Computed values

Calculations on a (001) film of TiSi2 (about 11 Å thick, with Ta for the outermost Ti) with GGA-PBE yield an electronic density of states near the Fermi level (within about 0.2 eV) of 0.716 states/eV per atom.
With MACE-MPA-0 (machine-learned potential), we obtain for the (110) surface of GeSiO4 (I41md) (8.6 Å film) a surface energy of 0.9 J m-2.
Calculations on the (10-10) facet of wurtzite aluminum nitride (16.2 Å slab) with revTPSS (remark: doubtful: it includes the strain energy of another functional's geometry) yield a surface energy of 2.3 J m-2.
Calculations on the (001) facet of body-centered cubic potassium (10.4 Å slab) with GGA-PBEsol (remark: doubtful) yield an electronic density of states near the Fermi level (within about 0.2 eV) of 1.043 states/eV per atom.
Calculations on a sheet of MoTe4Br (P-1, #2) (1-layer) with DFT-LDA yield a conduction-band effective mass of 0.33 m_0.
Calculations on a neutral Ir-on-Ge antisite (IrGe) (4-fold site) in IrLaGe3 (I4mm, #107) (25-atom host supercell) with GGA-PBE yield a mean outward relaxation of the nearest neighbours around the defect of -0.043 angstrom and a largest displacement magnitude among host-lattice atoms of 0.189 angstrom.
With r2SCAN meta-GGA, we obtain for a sheet of 3R-MoSSe (N = 4 layers) (remark: doubtful) a work function of 6.0 eV.
Calculations on the (10-10) facet of wurtzite cadmium telluride (P6_3mc, #186) (8.1 Å slab) with MACE-MPA-0+D3(BJ) (machine-learned potential) yield a surface energy of 0.3 J m-2.
Calculations on Ir4C (Pm-3m) with GGA-PBE yield a theoretical density of 19.17 g cm⁻³, an average nearest-neighbor distance of 2.206 angstrom, an a of 4.074 angstrom and an average distance from Ir to its 2 nearest neighbors of 2.248 angstrom.
Calculations on a neutral Se vacancy (site 1 of 2) in Ti3Se4Te2 (P-3m1) (36-atom cell) with PBE+D3(BJ) (remark: doubtful) yield an electronic density of states near the Fermi level (within about 0.4 eV) of 0.552 states/eV per atom.
Calculations on a neutral Mn-on-Sr antisite in Sr2MnO4 (I4/mmm) (28-atom cell) with HSE03 (remark: doubtful) yield a theoretical max. energy gap near E_F of 1.093 eV.
With r2SCAN meta-GGA, we obtain for BaSr5GaBiO2 (P4/mmm) (remark: doubtful: the cell and its end members may not have kept one structure) a mixing energy relative to Ba6GaBiO2 and Sr6GaBiO2 in the P4/mmm structure of 16.36 meV atom⁻¹.
With PET-OMAD-S (machine-learned potential), we obtain for MoHfN2 (P-6m2, #187) a stiffness matrix element C44 of 56.98 GPa, a Poisson's ratio (Hill) of 0.364, a polycrystalline longitudinal sound velocity of 5.746 km/s, a polycrystalline transverse sound velocity of 2.653 km/s and a θ_D from the mean sound velocity of 385.0 K.
With GGA-PBEsol, we obtain for NiCoHfSi2 (I-4m2, #119) an a of 3.688 angstrom and a unit-cell parameter c of 9.629 angstrom.
Calculations on the (0001) facet of β-germanium nitride (6.2 Å slab) with GGA-PBE (remark: doubtful: it includes the strain energy of another functional's geometry) yield a surface energy of 1.9 J m-2.
Calculations on Al2CuCo (P4/mmm, #123) with GGA-PBE yield an a of 2.887 angstrom and a unit-cell parameter c of 6.001 angstrom.
Calculations on Ag substituting for Mg in MgZnO2 (P-4m2) (1 in 8) with GGA-PBE yield an a of 3.321 angstrom, a unit-cell parameter c of 4.517 angstrom, an average of the 4 shortest interatomic distances from the doping site of 2.221 angstrom and a relative change in volume per atom of 1.713 %.
With r2SCAN meta-GGA, we obtain for S-site As (AsS) (site 1 of 3) in Be3CdS3Se (P3m1, #156) (1 of 12 replaced) a ΔE_sub of 2.5 eV.
With PBE+D3(BJ), we obtain for InGaS2 (R3m) a stiffness matrix element C13 of 11.50 GPa, a stiffness matrix element C33 of 36.42 GPa and a stiffness matrix element C44 of 11.59 GPa.
With GGA-PBE, we obtain for the (311) facet of alpha-germanium (3.5 Å thick hydrogen-passivated film) a slab thickness between the outermost non-H nuclei of 2.081 angstrom and a smallest separation between two non-hydrogen atoms of 2.441 angstrom.
Calculations on AlGaO3 (R-3, #148) with GGA-PBEsol yield a theoretical max. energy gap near E_F of 4.054 eV and a theoretical E_gap (HOMO-LUMO) of 4.054 eV. In experiments on AlGaO3 (alloy, R-3c), the band gap is 6.45 eV (film, XPS energy-loss onset).
With HSE06@PBE, we obtain for O-site N (NO) in β-tellurium trioxide (1 of 24 replaced) a theoretical max. energy gap near E_F of 1.780 eV, a theoretical E_gap (HOMO-LUMO) of 1.780 eV, a total magnetic moment per cell of 1 μB and a largest atomic spin magnetic moment of 0.326 μB. In the lab, undoped TeO3 (VF3-type rhombohedral (phase I, beta-TeO3), R-3c) shows a band gap of 3.25 eV (powder).
With optB88-vdW, we obtain for the (100) surface of C54 TiGe2 (Fddd) (5.0 Å film) a work function of 4.2 eV.
With SCAN, we obtain for Ge3SSeTe (Cm) (remark: doubtful) a hole conductivity effective mass (directional harmonic mean) of 0.068 m_0.
Calculations on Hg3S2Se (I-4m2, #119) with SevenNet-0 (machine-learned potential) yield a ΔE_f of -0.2 eV atom⁻¹.
With MACE-MPA-0 (machine-learned potential), we obtain for the (11-20) surface of HfTa2O6 (P-3m1) (7.2 Å film) a surface energy of 0.4 J m-2.
With DFT-LDA, we obtain for the (11-20) facet of PbTaSe2 (P-6m2, #187) (5.1 Å slab) a surface energy of 1.1 J m-2.
Calculations on a neutral Cd interstitial (Cd_{i}) in rock-salt cadmium oxide (oxygen-rich, 32 atoms/cell) with SCAN (remark: doubtful: it includes the strain energy of another functional's geometry) yield a formation energy of 7.5 eV.
With r2SCAN meta-GGA, we obtain for Mn2CaP2 (P-3m1, #164) a total magnetic moment per atom of 1.0 μB per atom.
Calculations on the (010) facet of β-cesium chromium trichloride (14.2 Å slab) with GGA-PBEsol (remark: not the ground state) yield a total magnetic moment per atom of 0.8 μB per atom.
With r2SCAN meta-GGA, we obtain for the (11-20) facet of Mg4SSe3 (P-6m2, #187) (8.9 Å slab) an average nearest-neighbor distance of 2.517 angstrom, an extent of the slab's atomic coordinates along the surface normal of 7.081 angstrom and a closest atom–atom distance of 2.433 angstrom.
Calculations on the (010) facet of NiFeB2 (Pmc2_1, #26) (3.9 Å slab) with r2SCAN meta-GGA (remark: doubtful) yield an electronic density of states near the Fermi level (within about 0.2 eV) of 1.054 states/eV per atom.